First-principles data

- rock-salt HfN in Fm-3m, (001) surface, 9.0 Å film: r2SCAN work function Φ 2.17 eV; vs experiment: HfN (Fm-3m): work function = 3.7 eV
- ordered Zr0.5Ti0.5AlSb in F222, neutral vacancy on the Zr sublattice, 36-atom supercell, referenced to the pure elements: r2SCAN (remark: doubtful: it includes the strain energy of another functional's geometry) formation enthalpy 3.12 eV
- cadmium antimonide (CdSb) in Pbca, (001) slab, 8.5-Å-thick slab: WC surface energy γ 0.35 J m-2
- ordered Na0.5Li0.5Ta0.5Nb0.5O3 in R3, substitutional Mn impurity at the Li site, sublattice concentration 1/4: PBEsol cell parameter a 5.355 Å, unit-cell edge length c 13.75 Å, mean dopant-site bond length (CN = 6) 2.224 Å, per-atom volume change ΔV/V_0 0.354 %
- CdHfCl6 (cadmium hafnium chloride) in R3: PBE+D3(BJ) V/N 26.7 Å^3/atom
- 3C-silicon carbide in F-43m, (110) slab, 20.1 Å layer with hydrogen surface passivation: HSE06@PBE ionization energy 5.65 eV
- Ti-Sn compound Ti2Sn in P63/mmc: PBE (remark: doubtful) electronic density of states near the Fermi level (within about 0.2 eV) 0.586 states/eV per atom
- ordered Mg0.6Zn0.4O in I4/mmm, (110) slab, 8.5-Å-thick slab: PBEsol surface energy γ 0.90 J m-2
- Ag-In compound Ag2In3 in P-3m1: PET-OMat-S (machine-learned potential) stiffness matrix element C44 6.03 GPa
- BaPd2PAs in P4mm, Sr substituting for Ba, 16.7% Sr: PBE (remark: doubtful) electronic density of states near the Fermi level (within about 0.4 eV) 0.400 states/eV per atom
- ordered In0.5Ga0.5Sb in P3m1, (11-20) slab, 8.9-Å-thick slab: PBE+D3(BJ) calculated band gap 0.93 eV; vs experiment: bulk In0.5Ga0.5Sb (alloy, F-43m): band gap = 0.43 eV
- Ti-Mo compound TiMo in Cmmm, (100) slab, 11.1-Å-thick slab: PBE average distance from each atom to its closest neighbor 2.626 Å, distance between the top and bottom atomic planes of the slab 9.422 Å, minimum interatomic distance 2.573 Å
- GeSiO4 in I41md: HSE06@PBE calculated maximum bandgap in the neighbourhood of the Fermi energy 5.319 eV, calculated gap between the highest occupied and lowest unoccupied levels 5.319 eV
- NaCl-type tin monophosphide, neutral vacancy on the P sublattice, 32 atoms/cell: r2SCAN (remark: doubtful) electronic density of states near the Fermi level (within about 0.4 eV) 0.361 states/eV per atom
- marcasite-type RuSb2 in Pnnm, (010) surface, 13.3 Å film: r2SCAN work function Φ 4.78 eV
- ordered Sb2S1.5Te1.5 in P1: PBE calculated gap between the highest occupied and lowest unoccupied levels 0.000 eV
- alumotantite (aluminium tantalate), substitutional Nb impurity at the Ta site, sublattice concentration 1/8: r2SCAN cell parameter a 4.473 Å, b 11.29 Å, unit-cell edge length c 4.759 Å, mean dopant-site bond length (CN = 6) 2.005 Å, per-atom volume change ΔV/V_0 0.032 %
- Ba4ZrSn3P4Cl4, sheet: PBE (remark: doubtful: it includes the strain energy of another functional's geometry) E_form -1.12 eV per atom
- MnZn3S4 in Pm-3m: LDA (remark: doubtful) electronic density of states near the Fermi level (within about 0.4 eV) 0.252 states/eV per atom, spin polarization near the Fermi level -24.08 %
- ordered Ta0.5Nb0.5N in Amm2, (100) slab, 10.3-Å-thick slab: PBE average distance from each atom to its closest neighbor 2.167 Å, distance between the top and bottom atomic planes of the slab 8.703 Å, minimum interatomic distance 2.043 Å
- A15 triniobium tin, neutral interstitial C atom, Sn-rich limit, 32-atom supercell: r2SCAN (remark: doubtful: it includes the strain energy of another functional's geometry) formation enthalpy 1.16 eV
- trigonal barium disilicide in P-3m1: PBE E_form -0.37 eV per atom; vs experiment: BaSi2 (Pnma): formation enthalpy = -36.6 kcal/mol (298 K)
- tungsten (W) in Im-3m: PBEsol V/N 15.7 Å^3/atom; vs experiment: volume = 15.85 Å³/atom (298 K, diffraction)
- TiFeB2 (titanium iron boride) in Pmn21, (100) slab, 6.0-Å-thick slab: PBE (remark: not the ground state) average distance from each atom to its closest neighbor 1.962 Å, distance between the top and bottom atomic planes of the slab 4.626 Å, minimum interatomic distance 1.736 Å